First-principles data

Calculations on rhombohedral perovskite KNbO<sub>3</sub> with r²SCAN yield a volume of 13.0 Å³/atom. In the lab, KNbO3 (P4mm) shows a volume of 12.98 Å³/atom (diffraction).
With PET-OMAD-S (machine-learned potential), we obtain for MgSe<sub>2</sub> (space group Pnnm) a volume of 22.7 Å³/atom.
Calculations on Pt<sub>2</sub>CuAl (space group P4/mmm) with r2SCAN+rVV10 yield a volume of 13.6 Å³/atom.
With DFT-LDA, we obtain for NiAs-type NbS (space group P63/mmc) (+1.5% biaxial strain in the (10-10) plane) a volume of 15.3 Å³/atom. As measured, unstrained NbS (P63/mmc) has a volume of 15.42 Å³/atom (diffraction).
Calculations on Li2SrCaBi2 (space group P-3m1) with HSE yield a volume of 27.6 Å³/atom.
With DFT-LDA, we obtain for As<sub>2</sub>SSe<sub>2</sub> (space group R-3m) (+1.5% biaxial strain parallel to (0001)) a volume of 21.0 Å³/atom.
Calculations on CaPbSn2Te4 (space group P2/m) with PET-OMAD-S (machine-learned potential) yield a volume of 32.1 Å³/atom.
Calculations on Sc<sub>2</sub>Se (space group P6<sub>3</sub>/mmc) with rMS-RPBEl yield a volume of 23.4 Å³/atom.
With r²SCAN, we obtain for Rb<sub>2</sub>HOCl (space group P2<sub>1</sub>/m) a volume of 24.2 Å³/atom.
Calculations on Mg<sub>3</sub>Zn<sub>3</sub>GeO<sub>8</sub> (space group C2/m) with DFT-LDA yield a volume of 9.9 Å³/atom.
With HSE, we obtain for W<sub>2</sub>MoGeC<sub>4</sub> (space group P3m1) a volume of 12.4 Å³/atom.
With r2SCAN-L, we obtain for HfMo2N (space group Cmmm) a volume of 14.6 Å³/atom.
With optB88-vdW, we obtain for In<sub>4</sub>GaAlN<sub>6</sub> (space group P3m1) a volume of 14.7 Å³/atom.
With vdW-DF2, we obtain for PbMgSSe (space group C2/m) a volume of 25.5 Å³/atom.
Calculations on TaPSe (space group Immm) with optB88-vdW yield a volume of 17.9 Å³/atom.
Calculations on Ga<sub>2</sub>S<sub>2</sub>Te (space group I4<sub>1</sub>md) with HSE yield a volume of 26.2 Å³/atom.
With OFR2, we obtain for Ta<sub>3</sub>W<sub>4</sub>Mo (space group Pmm2) a volume of 16.7 Å³/atom.
Calculations on Cs<sub>2</sub>SrZnBr<sub>6</sub> (space group Fm-3m) with MACE-MPA-0 (machine-learned potential) yield a volume of 37.0 Å³/atom.
With rMS-RPBEl, we obtain for ordered MgSi<sub>0.5</sub>Ge<sub>0.5</sub>Se<sub>3</sub> (space group R3) a volume of 22.4 Å³/atom.
With HSE12+SOC, we obtain for ordered SrCuP<sub>0.5</sub>As<sub>0.5</sub> (space group P-6m2) a volume of 21.7 Å³/atom.
With HSE, we obtain for MnCo<sub>3</sub>Ga<sub>4</sub> (space group P4/mmm) (uniaxial [001] strain of +2%) a volume of 13.1 Å³/atom.
With BEEF-vdW, we obtain for Pd<sub>3</sub>S (space group Cmcm) a volume of 16.4 Å³/atom.
With PET-MAD-S 1.6+D3(BJ) (machine-learned potential), we obtain for BTeF (space group P3m1) a volume of 19.6 Å³/atom.
Calculations on ReNCl4 (space group I4) with DFT-LDA yield a volume of 20.4 Å³/atom.